Computed values

According to vdW-DF-cx, Mg2NiN2 (space group C2/m, no. 12) (ε_biax = +3% in the (001) plane, all other strains zero) (remark: doubtful: it relaxed to a cell whose proportions differ from the given one's by over 8%) has a ΔE vs. the undeformed cell of 17.57 meV atom⁻¹ and a direction-averaged in-plane stress σ_ip (positive for tension) of 7.301 GPa.
At the r2SCAN+D3(BJ) level, W2TiS5Te (space group Cm, no. 8) shows an atomic volume of 19.9 Å³/atom.
At the PBEsol+D3(BJ) level, NaInS2 (space group R-3m, no. 166) shows an atomic volume of 19.8 Å³/atom. When it is measured, the volume is 20.76 Å³/atom (diffraction).
According to DFT (PBEsol), Sr2MgCu (space group P4mm) has a heat of formation of 0.06 eV atom⁻¹.
At the DFT (PBEsol) level, Ta3VW4 (space group Cmmm, no. 65) shows a density of states within about 0.2 eV of the Fermi energy of 0.780 states/eV per atom, a modulus of rigidity (Hill average) of 72.76 GPa, a Hill Young's modulus E_H of 199.7 GPa, a polycrystalline Poisson's ratio ν (Hill average) of 0.373, a speed of sound (longitudinal, polycrystalline) of 4.554 km s⁻¹ and an aggregate shear-wave velocity V_S of 2.052 km s⁻¹.
At the PET-OMat-S (machine-learned potential) level, LaYPt2B2N2 (space group P4mm) (remark: without LO-TO splitting) shows a highest-frequency Γ mode without LO–TO splitting of 1097 cm^-1.
At the r2SCAN meta-GGA level, ReFeNi (space group P3m1, no. 156) (remark: not the ground state; doubtful) shows a min. optical phonon freq. at Γ (imag. as negative) of 55.77 cm^-1.
According to optB86b-vdW, indium monophosphide (InP) (space group I4/m, no. 87) has a density of states within about 0.2 eV of the Fermi energy of 0.406 states/eV per atom.